crystal; symmetry; lab value; method; atomic volume [A^3/atom]
La₃N₂; Immm, #71; -; DFT-r2SCAN; 22.7
Pt₃Ca₂; Immm, #71; -; DFT-r2SCAN; 20.8
SnYF; P4/nmm, #129; -; DFT-PBEsol; 21.4
CHF; Amm2, #38; -; r2SCAN+D4; 8.2
rubidium cyanate; P4/nmm, #129; -; DFT-r2SCAN; 18.9
ordered Rb₀.₅Na₀.₅IO₃; R3, #146; -; DFT-r2SCAN; 17.7
ordered Sr₁.₅Ca₀.₅SiS₄; P1, #1; -; DFT-r2SCAN; 24.3
KBr3; Pbca; -; r2SCAN+rVV10; 32.9
Zr₂BCl₂; P3̄m1, #164; -; optB86b-vdW; 19.2
In₃Se₃Cl; P3m1, #156; -; HSE06+D3; 27.1
In₂CdNi₃; P6/mmm, #191; -; r2SCAN+rVV10; 16.8
Pd₂MgLu; P4/mmm, #123; -; DFT-r2SCAN; 18.0
potassium germanium chloride; P2₁/m, #11; -; r2SCAN+rVV10; 27.6
tellurium tetrachloride; I4₁/amd, #141; TeCl4 (C2/c): volume = 29.59 Å³/atom (173 K, diffraction); r2SCAN+rVV10; 24.4
(NO2)PF6; C2/m; -; optB86b-vdW; 12.2
BiTeBr; P3m1; -; vdW-DF3-opt2; 34.6